Simulation summary

DFT-PBEsol predicts that GeBi$_{2}$S$_{2}$Te$_{2}$ (space group I-4m2) (external pressure of 2 GPa) has a volume of 26.1 Å³ per atom.
revPBE+D3 gives SnGeO$_{4}$ (space group P2$_{1}$/c) ((001) plane strained biaxially by -0.5%) a mean electron mass of 0.17 electron masses.
DFT-r2SCAN predicts that Zn$_{4}$SSe$_{3}$ (space group P-6m2) (remark: doubtful: two programs disagree under PBEsol) has a lattice constant c of 12.72 Å.
GFN1-xTB (tight binding) predicts that bismuth diselenide (BiSe$_{2}$) (space group P6$_{3}$/mmc) has a volume of 23.8 Å³ per atom.
DFT (LDA) gives vacancy-ordered double perovskite cesium tin(IV) bromide a calculated band gap of 0.95 eV.
PET-OMAD-S (machine-learned potential) predicts that La$_{2}$In (space group P6$_{3}$/mmc) has an energy of formation of -0.44 eV per atom.
PET-MAD-S 1.6 (machine-learned potential) predicts that K$_{3}$Li$_{3}$PAs (space group R3m) (+1.6% biaxial (0001) strain at constant perpendicular cell length) has an energy relative to the unstrained cell of 1.859 meV/atom and a mean in-plane stress, positive in tension of 0.653 GPa.
LDA (VWN) gives ZrPCl (space group P3m1) (+0.8% biaxial strain in the (0001) plane) a calculated smallest direct gap of 1.886 eV.
DFT-PBE predicts that NiCu$_{3}$ (space group Cmmm) ((100) plane strained biaxially by +1.2%) has a density of states within about 0.2 eV of the Fermi level of 0.524 states/eV per atom, a mean Fermi velocity of 4.825 10⁵ m/s, an energy relative to the unstrained cell of 2.332 meV/atom and a mean in-plane stress, positive in tension of 3.032 GPa.
DFT-PBEsol predicts that NbN (space group P63/mmc) (on the lattice of MoN) has a density of states within about 0.2 eV of the Fermi level of 0.281 states/eV per atom and a mean Fermi velocity of 4.852 10⁵ m/s.
DFT-PBE predicts that SnSi$_{2}$Ge$_{3}$ (space group P3m1) ((0001) plane strained biaxially by +2%) has a calculated band gap of 0.00 eV.
DFT (LDA) gives smithsonite (ZnCO3) (space group R-3c) a hole mass (harmonic mean over directions) of 1.656 m_e.
DFT-PBEsol gives RuCu2Al (space group Fm-3m) a calculated band gap of 0.00 eV.
DFT-PBEsol gives HfZr$_{3}$CN$_{3}$ (space group Amm2) a density of states within about 0.2 eV of the Fermi level of 0.264 states/eV per atom.
MACE-MPA-0 (machine-learned potential) gives Cd$_{4}$S$_{3}$Se (space group Pmm2) ((001) plane strained biaxially by +0.8%) (remark: without LO-TO splitting) a top optical phonon of 263 cm⁻¹.
DFT (LDA) predicts that PbSi3C2Ge2 (space group P3m1) has a density of states within about 0.2 eV of the Fermi level of 0.165 states/eV per atom.
PBE0@PBE predicts that anti-Ruddlesden-Popper Ca4Sb2O (space group I4/mmm) (-1% biaxial strain in the (001) plane) has a calculated band gap of 2.34 eV.
PW91 gives rock-salt calcium telluride (space group Fm-3m) (external pressure of 0.5 GPa) a mean electron mass of 0.36 electron masses.
DFT-PBE gives cubic SrVO3 (space group Pm-3m) (-0.5% biaxial strain in the (110) plane) a density of 5.372 g/cm³, a mean distance to the nearest neighbour of 2.089 Å, a shortest distance from O to its first shell of neighbours of 1.926 Å, a longest distance from O to its first shell of neighbours of 1.934 Å and a strain normal to the (110) plane of 0.324 %.
LAK predicts that CsMoO$_{3}$ (space group Pm-3m) has a calculated band gap of 0.00 eV.
PBE+D3 predicts that Al$_{2}$AsSb (space group R3m) ((0001) plane strained biaxially by +1.6%) has a hole mass (harmonic mean over directions) of 0.177 m_e and a mean in-plane stress, positive in tension of 1.950 GPa.
AM05 gives Ti$_{8}$C$_{5}$ (space group R-3m) a density of states within about 0.4 eV of the Fermi level of 0.501 states/eV per atom.
Measurements on LiAlO2 (P41212) find a volume of 10.43 Å³/atom (345 K, diffraction). SCAN predicts that lithium aluminum oxide (LiAlO$_{2}$) (space group P3m1) has a volume of 10.0 Å³ per atom.
DFT (LDA) gives VMo$_{3}$Se$_{8}$ (space group Imm2) (remark: doubtful: it includes the strain energy of another functional's geometry) an energy of formation of -0.71 eV per atom.